First-principles data

We ran HSE06 on Cu2ScAlO4 [P2/m] and found that its calculated smallest direct gap is 3.494 eV. When 2H-CuAlO2 [P63/mmc] is calculated with GW (G₀W₀@PBEsol), the calculated smallest direct gap is 3.500 eV. When an ultrathin sheet of Ga$_{6}$TeS$_{2}$Se$_{3}$ is calculated with HSE06@PBE, the calculated smallest direct gap is 2.839 eV. When tetragonal InAlAg$_{2}$Te$_{4}$ [No. 82] (ε$_{biax}$ = +1.6% in the (001) plane, all other strains zero) is calculated with HSE06@PBE, the calculated smallest direct gap is 1.283 eV. We ran HSE06 on TaNb3N4 [Pmm2] and found that its calculated smallest direct gap is 1.179 eV. When rhombohedral TiBaO$_{3}$ (ε$_{biax}$ = +2% in the (0001) plane, all other strains zero) is calculated with PBEsol, the calculated smallest direct gap is 3.218 eV. In the lab, unstrained TiBaO3 (tetragonal, P4mm) shows a smallest direct gap of 3.13 eV (single crystal, 298 K, from k^2 extrapolation, optical absorption edge). When trigonal ordered In$_{0.25}$Al$_{0.75}$N [No. 156] (P = 8 GPa) is calculated with GW (G₀W₀@PBE), the calculated smallest direct gap is 2.720 eV. We ran PBE0@PBE on B1 NaF (+3% shear deformation between [001] and [110]) and found that its calculated smallest direct gap is 8.917 eV. When unstrained NaF (Fm-3m) is measured, the band gap is 11.5 eV. We ran PBE on trigonal ordered Ga$_{0.5}$Al$_{0.5}$N [No. 156] (ε_[1$\bar{1}$00] = +0.5%, uniaxial) and found that its calculated smallest direct gap is 2.867 eV. We ran r2SCAN+D4 on trigonal Ga$_{8}$Te$_{3}$Se$_{3}$S$_{2}$ [No. 156] and found that its calculated smallest direct gap is 0.454 eV. When Na3P [Fm-3m] is calculated with HSE03, the calculated smallest direct gap is 1.182 eV. We ran HSEsol on monoclinic Sn$_{2}$ZrHfO$_{8}$ [No. 6] and found that its calculated smallest direct gap is 4.358 eV.